Computed values

At the PET-OMat-S (machine-learned potential) level, MgFePd6 [P4/mmm] shows a G_VRH of 49.47 GPa, a VRH-averaged elastic modulus E of 132.4 GPa, a single-crystal elastic constant C11 of 170.5 GPa, a single-crystal elastic constant C12 of 119.3 GPa, a single-crystal elastic constant C13 of 119.1 GPa and a single-crystal elastic constant C33 of 171.3 GPa.

According to WC, B2 PbSe has a N(E) within ~0.2 eV of EF of 0.491 states/eV per atom and a Fermi-surface average of vF of 5.311 10⁵ m/s.

At the DD-PBE0 level, O3 Sc1 Y1 [Pnma, No. 62] shows a calculated energy band gap of 6.62 eV. When O3 Sc1 Y1 (amorphous) is measured, the band gap is 6.0 eV (film).

At the HSE06 level, Al5 As5 In1 Sb1 [P3m1, No. 156] (at 2 GPa) shows a calculated energy band gap of 1.40 eV.

According to HSEsol, Ag3 Au3 In5 Pt1 [P3m1, No. 156] has a calculated energy band gap of 0.00 eV.

At the r²SCAN level, orthorhombic CaVO3 shows a N(E) within ~0.4 eV of EF of 0.399 states/eV per atom, a G_VRH of 112.5 GPa, a VRH-averaged elastic modulus E of 285.4 GPa, a polycrystalline Poisson's ratio ν (Hill average) of 0.269, a longitudinal acoustic velocity (polycrystalline average) of 9.026 km/s and a polycrystalline transverse sound velocity of 5.074 km/s.

At the PET-OMat-S (machine-learned potential) level, Al6 Eu2 Ge6 Sr1 [P-31m, No. 162] shows a formation energy from the elements of -0.42 eV/atom.

According to PET-OMat-S (machine-learned potential), C2 Hf1 Mo1 N2 Ti2 [P1, No. 1] has a polycrystalline transverse sound velocity of 4.389 km/s and a Debye temperature derived from elastic moduli of 660.4 K.

At the r²SCAN level, ferberite (FeWO4) shows a N(E) within ~0.4 eV of EF of 0.407 states/eV per atom, a spin polarisation in the vicinity of the Fermi level of -99.35 % and a maximum local spin moment of 3.706 μ_B. As measured, it has an ordered moment of 4.75 μB (for Fe, 30 K, neutron powder diffraction).

According to LDA, FeTe [P63/mmc] has a magnetic moment of 1.09 μB/atom.

At the r²SCAN level, Y5CoHg4 [P4/mmm] (at 2 GPa) (remark: doubtful) shows a maximum local spin moment of 1.600 μ_B.

At the PBEsol level, SrTlAlSe4 [P4/nbm] (remark: doubtful: the gap is so narrow that the bands may be inverted) shows a harmonic mean of the directional hole effective masses of 0.982 m₀.

According to PET-OMat-S (machine-learned potential), Al3 Pt4 Ti1 [P4/mmm, No. 123] has a wavenumber of the lowest-lying optical phonon at the Brillouin zone centre (negative if imaginary) of -50.64 1/cm.

At the r²SCAN level, magnetite (Fe3O4) [Fd-3m, No. 227] (+4.5% shear strain between [110] and [001]) shows a maximum local spin moment of 3.822 μ_B. In experiments on unstrained Fe3O4 (Fd-3m), the ordered moment is 3.82 μB (single crystal, for Fe, 298 K, A (tetrahedral) site, 1.2% Ti, room temperature uncertain).

At the PBEsol level, Cd3 Cu4 Rh1 [I4/mmm, No. 139] shows a D_calc of 9.902 g/cm³, a mean nearest-neighbor separation of 2.667 Å, a lattice parameter a of 3.976 Å and a c-axis length of 14.73 Å.

According to r²SCAN, Ir2 Nb3 [P4/mmm, No. 123] has a D_calc of 13.41 g/cm³, a mean nearest-neighbor separation of 2.791 Å, a lattice parameter a of 2.852 Å, a c-axis length of 20.19 Å and a mean first-shell distance at the Nb site of 2.909 Å.